{"compound": "Al4InP5", "space_group": "#119", "method": "GGA-PBEsol", "mean atomic volume [Å^3/atom]": 21.4}
{"compound": "CoHfP2Ru", "space_group": "#119", "method": "GGA-PBEsol", "mean atomic volume [Å^3/atom]": 13.3}
{"compound": "HfMo3Nb2", "space_group": "#38", "method": "r²SCAN+SOC", "mean atomic volume [Å^3/atom]": 17.2}
{"compound": "MgLaNi2P2", "space_group": "P-3m1", "method": "PET-OMat-S (machine-learned potential)", "mean atomic volume [Å^3/atom]": 16.1}
{"compound": "Al4GaP5", "space_group": "#82", "system": "(001)-plane biaxial strain: -0.8%", "method": "GGA-PBEsol", "mean atomic volume [Å^3/atom]": 20.2}
{"compound": "BeCu2GeS4", "space_group": "I-42m", "method": "HSE", "mean atomic volume [Å^3/atom]": 17.3}
{"compound": "Al2InSb3", "space_group": "#44", "method": "DFT-LDA", "mean atomic volume [Å^3/atom]": 30.0}
{"compound": "MgHg2Zn3S6", "space_group": "P3m1", "system": "at 0.5 GPa", "method": "PET-MAD-S 1.6 (machine-learned potential)", "mean atomic volume [Å^3/atom]": 22.0}
{"compound": "GeMoO2", "space_group": "#12", "system": "(010)-plane biaxial strain: -3%", "method": "DFT-LDA", "mean atomic volume [Å^3/atom]": 11.0}
{"compound": "GaAlN2", "space_group": "P-4m2", "system": "at 2.5 GPa", "method": "PET-MAD-S 1.6+D3(BJ) (machine-learned potential)", "mean atomic volume [Å^3/atom]": 10.7}
{"compound": "InLaLi4", "space_group": "#65", "method": "r²SCAN", "mean atomic volume [Å^3/atom]": 22.7}
{"compound": "AuHf3", "space_group": "#223", "method": "GGA-PBEsol", "mean atomic volume [Å^3/atom]": 19.6}
{"compound": "FH4N", "space_group": "#186", "system": "at 6 GPa", "lab value": "FH4N (P63mc) at ambient pressure: volume = 10.17 Å³/atom (diffraction)", "method": "r²SCAN", "mean atomic volume [Å^3/atom]": 7.9}
{"compound": "CGe3Si2", "space_group": "#8", "method": "PET-OMAD-S (machine-learned potential)", "mean atomic volume [Å^3/atom]": 17.3}
{"compound": "NbRuZn", "space_group": "P63/mmc", "method": "DFT-LDA", "mean atomic volume [Å^3/atom]": 14.3}
{"compound": "FeIrTaZn", "space_group": "#216", "method": "MACE-MPA-0 (machine-learned potential)", "mean atomic volume [Å^3/atom]": 14.3}
{"compound": "MgZnZr", "space_group": "#129", "method": "BLYP", "mean atomic volume [Å^3/atom]": 20.3}
{"compound": "Ag5AuHf6", "space_group": "#35", "method": "GGA-PBEsol", "mean atomic volume [Å^3/atom]": 18.8}
{"compound": "RuTaVW", "space_group": "#99", "method": "optB88-vdW", "mean atomic volume [Å^3/atom]": 15.3}
{"compound": "BaGe3Pd", "space_group": "#107", "system": "uniaxial strain ε = -1% along [110]", "method": "r²SCAN+D3(BJ)-ATM", "mean atomic volume [Å^3/atom]": 21.4}
{"compound": "Al4NP2Sb", "space_group": "#115", "method": "HSE", "mean atomic volume [Å^3/atom]": 19.0}
{"compound": "Al2Ga2N3P", "space_group": "#156", "system": "uniaxial strain ε = +0.8% along [1-100]", "method": "r²SCAN", "mean atomic volume [Å^3/atom]": 12.9}
{"compound": "GaAlAs2", "space_group": "P3m1", "method": "PET-MAD-S 1.6 (machine-learned potential)", "mean atomic volume [Å^3/atom]": 22.9}
{"compound": "Be2Zr", "space_group": "#191", "method": "MS-B86bl", "mean atomic volume [Å^3/atom]": 13.7}
{"compound": "CaSe4Sn3", "space_group": "#221", "method": "GGA-PBEsol", "mean atomic volume [Å^3/atom]": 26.1}
{"compound": "VPd", "space_group": "P2/m", "method": "vdW-DF3-opt1", "mean atomic volume [Å^3/atom]": 13.7}
{"compound": "AgScTe2", "space_group": "#115", "method": "PET-OMAD-S (machine-learned potential)", "mean atomic volume [Å^3/atom]": 32.7}
{"compound": "AlIn3Sb4", "space_group": "#6", "method": "MACE-MPA-0 (machine-learned potential)", "mean atomic volume [Å^3/atom]": 34.4}
{"compound": "Br4Li2Zn", "space_group": "#111", "lab value": "Br4Li2Zn (Pnma): volume = 24.79 Å³/atom (diffraction)", "method": "r²SCAN", "mean atomic volume [Å^3/atom]": 27.3}
{"compound": "Mg2AgZn2Hg", "space_group": "C2/m", "system": "+1.5% biaxial strain in the (001) plane", "method": "PET-OMat-S (machine-learned potential)", "mean atomic volume [Å^3/atom]": 19.2}
{"compound": "AlIr4Si2SnSr4", "space_group": "#107", "method": "r²SCAN", "mean atomic volume [Å^3/atom]": 23.9}
{"compound": "CsKIn2O2", "space_group": "Cm", "method": "r²SCAN", "mean atomic volume [Å^3/atom]": 25.9}